DFT results

MoVTi2Se8 (space group P2/m) by DFT (PBE) => magnetic moment 0.08 μB/atom
rock-salt SrO by PET-MAD-S 1.6 (machine-learned potential) => volume 17.2 Å³/atom [experiment: volume = 14.99 Å³/atom (diffraction)]
CsZnF3 (space group Pm-3m) by SCAN => volume 14.9 Å³/atom
HfMoN2 (hafnium molybdenum nitride) (space group P-6m2) by DFT (PBEsol) => volume 10.7 Å³/atom
Mo2Se3Te (space group P3m1), -0.5% uniaxial strain along [11-20] by PBE+D3(BJ) => lowest optical phonon at the zone centre (negative if imaginary) 30.38 cm⁻¹
PbSrHf2O6 (lead strontium hafnium oxide) (space group P4/mmm) by DFT (r2SCAN) (remark: doubtful) => electron effective mass 0.83 m_e
SnGeBi4Se8, two-dimensional crystal, biaxial strain ε∥ = +1% by DFT (PBE) => energy relative to the unstrained cell 1.291 meV/atom, mean in-plane stress, positive in tension 1.026 N/m
Ta2Nb2Si3Ge (space group Pm) by PET-OMAD-S (machine-learned potential) => volume 15.9 Å³/atom
Pt2PdNiSi4 (platinum palladium nickel silicide) (space group Pm), (001) plane strained biaxially by -1.5% by DFT (PBEsol) => longest distance from Pd to its first shell of neighbours 2.875 Å, strain normal to the (001) plane 1.587 %
rutile TiO2, ε_[001] = -0.75%, uniaxial by DFT (r2SCAN) => calculated band gap 2.25 eV [experiment: unstrained TiO2 (rutile, P42/mnm): band gap = 3.0 eV (bulk)]
Hg5S4Se (space group I-4m2) by Stillinger-Weber (force field) => shear modulus (Hill average) 22.94 GPa, Young's modulus (Hill average) 61.53 GPa, elastic constant C11 98.29 GPa, elastic constant C12 42.63 GPa, elastic constant C13 53.16 GPa, elastic constant C33 87.38 GPa
HfZr3O8 (hafnium zirconium oxide) (space group C2/m), ε_[010] = -1.5%, uniaxial by DFT (PBE) => calculated smallest direct gap 3.666 eV
ZrMoTeO8 (space group P3m1) by PBE+D3(BJ) => formation energy -1.92 eV/atom
Ti3Pb (space group P63/mmc), +1.2% biaxial strain in the (0001) plane by SevenNet-0 (machine-learned potential) => volume 19.0 Å³/atom
HfMoP2 (hafnium molybdenum phosphide) (space group Imm2), uniaxial [001] strain of -2.4%, laterally clamped by SCAN => density of states within about 0.2 eV of the Fermi level 0.153 states/eV per atom, mean Fermi velocity 3.338 10⁵ m/s
InP3O9 (space group Cc), -0.8% biaxial strain in the (001) plane by DFT (PBE) (remark: doubtful) => hole mass (harmonic mean over directions) 3.071 m_e
HfZrCN (space group Cm) by DFT (PBE) => calculated band gap 0.00 eV
LaSb5O12 (space group R-3m) by HSE06@PBE => calculated band gap 4.56 eV
CdZnO2 (cadmium zinc oxide) (space group P3m1), (0001) plane strained biaxially by -1.5% by DFT (PBEsol) => lowest optical phonon at the zone centre (negative if imaginary) 60.80 cm⁻¹
Na2S (space group P63/mmc), at 8 GPa by DFT (PBE) => volume 17.1 Å³/atom [experiment: Na2S (Fm-3m) at ambient pressure: volume = 23.39 Å³/atom (diffraction)]
MgZnO2 (magnesium zinc oxide) (space group C2/m), (001) plane strained biaxially by +1.5% by rigid-ion Morse (force field) => energy relative to the unstrained cell 4.356 meV/atom, mean in-plane stress, positive in tension 4.838 GPa
HfTiO4 (hafnium titanium oxide) (space group Cm), (010) plane strained biaxially by +2% by MACE-MPA-0 (machine-learned potential) => energy relative to the unstrained cell 8.976 meV/atom, mean in-plane stress, positive in tension 5.098 GPa
matlockite-type PbFBr by DFT (PBEsol) => hole mass (harmonic mean over directions) 1.271 m_e
Mn2SnMoO7 (space group Cm) by DFT (PBE) (remark: doubtful) => hole mass (harmonic mean over directions) 1.601 m_e
Ti-Co-Cu compound TiCoCu2 (space group P4mm) by MACE-MPA-0 (machine-learned potential) => elastic constant C44 67.71 GPa, Poisson's ratio (Hill average) 0.385
alpha-Sr2VO4 (space group I4/mmm) by DFT (r2SCAN) => magnetic moment 0.14 μB/atom
Ga4AlN5 (gallium aluminum nitride) (space group R-3m) by PET-MAD-S 1.6 (machine-learned potential) => elastic constant C44 133.6 GPa, Poisson's ratio (Hill average) 0.240, longitudinal speed of sound in a polycrystal 8.230 km/s, transverse speed of sound in a polycrystal 4.816 km/s, elastic Debye temperature 760.3 K
In2GaAlN4 (indium gallium aluminum nitride) (space group Cm), (001) plane strained biaxially by +2% by SevenNet-l3i5 (machine-learned potential) => volume 13.8 Å³/atom
MoSeTe, two-dimensional crystal by DFT-LDA (remark: doubtful) => electron affinity 3.68 eV
K2MgH4 (potassium magnesium hydride) (space group I4/mmm), (001) plane strained biaxially by +1.2% by SevenNet-0 (machine-learned potential) => volume 16.1 Å³/atom [experiment: unstrained K2MgH4 (I4/mmm): volume = 15.82 Å³/atom (diffraction)]
Ga3AlN2P2 (space group P3m1), +2% biaxial strain in the (11-20) plane by PET-OMat-S (machine-learned potential) => energy relative to the unstrained cell 8.218 meV/atom, mean in-plane stress, positive in tension 3.968 GPa
MoWSSe3 (space group P3m1), ε_[0001] = -3%, uniaxial by DFT-LDA => hole mass (harmonic mean over directions) 0.777 m_e